DFT results

As1 H2 Sb1 Sr2 [Pm, #6]
functional: rev-vdW-DF2
remark: doubtful: the gap is so narrow that the bands may be crossed or inverted
calculated bandgap: 0.1 eV

As1 N1 Sr6 [C2/m, #12], -1% [100] uniaxial strain
functional: r2SCAN
lowest zone-center optical phonon frequency (negative if imaginary): 52.51 cm⁻¹

ordered In0.25Al0.75Sb [Pmm2, #25]
functional: PBE0
calculated direct band gap: 2.330 eV

yttrium lithium silicide (Y2LiSi2) [P4/mbm, #127]
functional: HSE06
calculated bandgap: 0.0 eV

hcp Pb, initial structure: hcp
functional: PET-OMAD-S (machine-learned potential)
Debye temperature from elastic constants: 88.06 K
measured: Pb (fcc, Fm-3m): Debye temperature = 88 K (298 K)

B3 Ga1 N3 P1 [R3m, #160]
functional: HSE06
V/N: 9 Å^3/atom

Ge1 Ni2 P1 Y1 [I4mm, #107], fixed YRu2GeP cell
functional: PBEsol
phonon-induced electrical resistivity parallel to the basal plane at 300 K: 30.13 micro-ohm cm
ρph(300 K) along c: 14.66 micro-ohm cm
electron-phonon interaction constant lambda: 0.420
electron mean free path at 300 K: 6.084 nm

ordered CuIn0.5Ga0.5Te2 [I-4, #82], ε_biax = +0.75% in the (110) plane
functional: PBE0
calculated bandgap: 1.6 eV
measured: CuIn0.5Ga0.5Te2 (alloy, I-42d): band gap = 1.27 eV (film, optical absorption)